DFT results

Formula, Symmetry, System, expt., Functional, Remark, Calculated band gap Eg [eV]
ZnSrBa2S4, "P2/m, No. 10", -, -, evGW@r2SCAN, -, 3.13
In2AgPS2, "I-4m2, No. 119", fixed AgIn2AsS2 cell, -, GW (G0W0 from r2SCAN), -, 0.92
InTl4P3S3, "Pmm2, No. 25", -, -, PBEsol+D3(BJ), -, 0.00
SmIr2Sn2, I4/mmm, -, -, PBEsol+SOC, -, 0.00
Mg2CdZnS4, R3m, -, -, MS0, -, 2.59
Zn2NiCu, P4/mmm, -, -, DFT-HSE06, -, 0.00
NaCl-type indium(II) telluride, -, uniaxially strained by -2% along [111], "unstrained InTe (tetragonal TlSe-type, I4/mcm): band gap = 0.4 eV (77 K, scanning tunnelling spectroscopy)", MS2, -, 0.00
GaAgSTe, "I212121, No. 24", -, -, DFT-r2SCAN, -, 1.06
dinickel boride, "I4/mcm, No. 140", P = 1.5 GPa, "Ni2B (I4/mcm) at ambient pressure: band gap = 0 eV (metallic, no gap)", DFT-HSE06, -, 0.00
GaAl3S4Te2, "Cm, No. 8", -, -, DFT-HSE06, -, 0.84
Al2GaN3, "I4/mmm, No. 139", P = 20 GPa, "Al2GaN3 (alloy, P63mc): band gap = 4.87 eV (film, optical transmittance and reflectance)", DFT-HSE06, -, 4.63
Sn4RuP4, "P1, No. 1", -, -, DFT-HSE06, -, 1.33
ScAlN2, P3m1, -, -, DFT-PBEsol, -, 3.04
AlGa3AsSb3, "Pmm2, No. 25", "+2.4% biaxial strain parallel to (100), zero out-of-plane strain", -, DFT-HSE06, -, 0.52
HfS2, R-3m, -1% uniaxial strain along [0001], unstrained HfS2 (P-3m1): band gap = 1.9 eV, evGW0@PBEsol, "doubtful: the step to a band edge, which was taken from another method's bands, may not hold here", 2.00
LiHg2BSe4, I-4, +1.5% biaxial strain in the (001) plane, -, DFT-HSE06, -, 1.48
Li5NI2, "Immm, No. 71", -, -, AK13, -, 4.10
Zr2YN3, "I4/mmm, No. 139", -, -, r2SCAN+SOC, -, 0.00
ScZnRhO4, Imma, +0.75% biaxial strain in the (100) plane, -, evGW0@r2SCAN, -, 2.43
Al2ZnW, "Fmmm, No. 69", -, -, r2SCAN+SOC, -, 0.00
Al2Fe, "Fmmm, No. 69", -, -, DFT-HSE06, -, 0.00
Ga2PSb, "I-42d, No. 122", fixed In2PSb cell, -, DFT-HSE06, -, 0.00
InNaCs2H6, "Fm-3m, No. 225", -, -, TPSSh, -, 2.29
CrMo2S2Se4, "P3m1, No. 156", -, -, DFT-HSE06, not the ground state; doubtful, 0.00